Simulation summary

According to DD-RSH-CAM, CaIrO3-type MgGeO3 has a calculated largest gap near EF of 6.256 eV and a calculated HOMO-LUMO energy gap ΔEHL of 6.256 eV. When MgGeO3 (Pbca) is measured, the optical gap is 5.68 eV (polycrystal, 295 K, diffuse reflectance).

According to r²SCAN, S3 Sc6 Se2(010) (C2/m) (5.5 Å thin film) has a mean NN distance of 2.583 angstrom, a film thickness (nucleus to nucleus) of 4.003 angstrom and a shortest nearest-neighbor distance of 2.509 angstrom.

At the r²SCAN level, Al1 Y2 Zn1(110) (Fm-3m) (7.5 Å thin film) shows a mean NN distance of 3.057 angstrom, a film thickness (nucleus to nucleus) of 5.186 angstrom and a shortest nearest-neighbor distance of 3.007 angstrom.

At the HSE level, the (001) surface of Fe2PdNi6 (C2/m) (21.4 Å film) shows a calculated VBM–CBM gap of 0.0 eV.